Calculated properties

| Formula | Space group | System | Method | Remark | Result | experimental value |
|---|---|---|---|---|---|---|
| Zn$_{5}$Mn$_{3}$O$_{8}$ | Cm | - | PBE+U | - | formation energy per atom -1.84 eV/atom | - |
| BiAgSr | P6$_{3}$/mmc | - | PBEsol | - | formation energy per atom -0.65 eV/atom | - |
| Sn$_{2}$LaNaO$_{6}$ | Fm$\bar{3}$m | at 7.5 GPa | LDA | - | theoretical min. direct gap 2.475 eV | - |
| Ta2V3CN4 | Amm2 | - | PET-OMat-S (machine-learned potential) | - | formation energy per atom -0.98 eV/atom | - |
| Sr4RuCrO8 | Cmmm | - | PBE+U | - | maximum spin magnetic moment on a single atom 2.800 Bohr magnetons | - |
| AgCuAu$_{2}$Na$_{12}$O$_{8}$ | Amm2 | -2% (001) biaxial strain | PBE+D3(BJ) | - | theoretical min. direct gap 1.522 eV | - |
| Al$_{6}$Co$_{2}$Ir | P4/mmm | at 4 GPa | PBE | - | density of states within about 0.2 eV of the Fermi energy 0.429 states/eV per atom | - |
| AlHf$_{6}$SiC$_{4}$ | P$\bar{6}$m2 | - | SCAN | - | density of states within about 0.4 eV of the Fermi energy 0.245 states/eV per atom | - |
| PbSnSi$_{2}$O$_{8}$ | Pm | - | MACE-MPA-0 (machine-learned potential) | - | lowest ω$_{opt}$(Γ) (< 0 if imaginary) 98.39 cm-1 | - |
| KFeHfF7 | Cmcm | - | r2SCAN | - | net magnetic moment μ 0.40 μB per atom | - |
| Be$_{2}$Li$_{2}$CTe | P4mm | - | PBE+D3(BJ) | - | density of states within about 0.2 eV of the Fermi energy 0.165 states/eV per atom | - |
| cementite-type Pd$_{3}$P | - | under uniaxial strain of +0.8% in the [010] direction | PBEsol | - | cell volume per atom 14.3 Å³ per atom | unstrained Pd3P (Pnma): volume 14.35 Å³/atom (diffraction) |
| orthorhombic ZnSnN2 | Pna21 | - | PBE | - | crystal density 6.332 g/cc; average nearest-neighbor distance ⟨d$_{NN}$⟩ 2.071 Å; length of lattice vector a 5.905 Å; b-axis length 6.805 Å; lattice constant c 5.536 Å; average of the 4 shortest interatomic distances from the Sn site 2.091 Å | ZnSnN2 (Pna21): a = 5.954 Å (film, synchrotron XRD, on the paper's own axes) |
| SnVS$_{2}$Se$_{2}$ | P3m1 | +0.8% (0001) biaxial strain | LDA | - | cell volume per atom 20.7 Å³ per atom | - |
| TaNbN2 | P321 | +1.5% uniaxial strain along [1-100], other dimensions held | PBEsol | - | density of states within about 0.4 eV of the Fermi energy 0.127 states/eV per atom; strain energy E$_{s}$ 3.943 meV/atom; σ (uniaxial, tension positive) 7.733 GPa | - |
| Ni$_{3}$Co$_{3}$Fe$_{2}$ | P4mm | - | vdW-DF-cx | - | theoretical band-gap energy 0.00 eV | - |
| B2 PdAl | - | under uniaxial strain of +1.6% in the [110] direction | r2SCAN | - | theoretical band-gap energy 0.00 eV | - |
| AlGaPSb | Pmm2 | -2% (010) biaxial strain | PBE0 | - | theoretical min. direct gap 1.685 eV | - |
| NbTaO$_{5}$ | I4mm | - | PBEsol+U | - | cell volume per atom 18.8 Å³ per atom | - |
| Al$_{2}$GaY$_{3}$N$_{6}$ | P3m1 | - | PBEsol | doubtful | directional harmonic mean hole mass ⟨1/m$_{h}$*⟩⁻¹ 2.641 mₑ | - |
| ZnCdMg$_{2}$O$_{4}$ | Pm | - | r2SCAN | - | lowest ω$_{opt}$(Γ) (< 0 if imaginary) 80.37 cm-1 | - |
| cesium hexabromoselenate(IV) | Fm$\bar{3}$m | -1% (001) biaxial strain | PET-OMat-S (machine-learned potential) | - | cell volume per atom 38.2 Å³ per atom | - |
| 4H hexagonal metallic silver | - | under uniaxial strain of -0.75% in the [1$\bar{1}$00] direction | SCC-DFTB (tight binding) | - | density of states within about 0.2 eV of the Fermi energy 0.346 states/eV per atom; mean Fermi velocity ⟨v$_{F}$⟩ 11.29 10⁵ m/s; strain energy E$_{s}$ 0.235 meV/atom; σ (uniaxial, tension positive) -0.460 GPa | - |
| WTaS$_{3}$Se | P3m1 | -1% (0001) biaxial strain | PBE+D3(BJ) | - | length of lattice vector a 3.223 Å; lattice constant c 12.27 Å; crystal density 8.125 g/cc; average nearest-neighbor distance ⟨d$_{NN}$⟩ 2.451 Å; minimum first-shell distance around Ta 2.435 Å; largest Ta–ligand distance in the first coordination shell 2.570 Å | - |
| NbZr$_{3}$N$_{4}$ | Cmmm | strained +1.12% in shear between [001] and [010] | PBEsol | - | lowest ω$_{opt}$(Γ) (< 0 if imaginary) 138.6 cm-1 | - |
| BiSbSe$_{3}$ | R3m | - | HSE06 | - | theoretical band-gap energy 0.51 eV | - |
| diantimony trisulfide | - | nanosheet, ε$_{biax}$ = -1% in plane | PBEsol | - | lowest ω$_{opt}$(Γ) (< 0 if imaginary) 56.96 cm-1 | - |
| Cs$_{2}$ClBr | R$\bar{3}$m | - | PBEsol+D3(BJ) | - | formation energy per atom -2.10 eV/atom | - |
| Sn$_{2}$SO | - | nanosheet, ε$_{biax}$ = +2% in plane | RPBE | doubtful | VBM depth below vacuum 5.10 eV | - |
| MnCrSe$_{2}$ | P$\bar{3}$m1 | at 2.5 GPa | r2SCAN | not the ground state | density of states within about 0.2 eV of the Fermi energy 0.526 states/eV per atom; electron spin polarization in an energy window around E$_{F}$ 27.29 %; maximum spin magnetic moment on a single atom 4.044 Bohr magnetons | - |
| GaIn$_{2}$NAs$_{2}$ | Imm2 | +1.6% (010) biaxial strain | PBE | - | length of lattice vector a 3.984 Å; b-axis length 12.12 Å; lattice constant c 5.699 Å; crystal density 5.592 g/cc; average nearest-neighbor distance ⟨d$_{NN}$⟩ 2.305 Å; minimum first-shell distance around In 2.204 Å | - |
| NbTaNa$_{2}$O$_{6}$ | R3 | - | revPBE | doubtful | directional harmonic mean hole mass ⟨1/m$_{h}$*⟩⁻¹ 4.445 mₑ | - |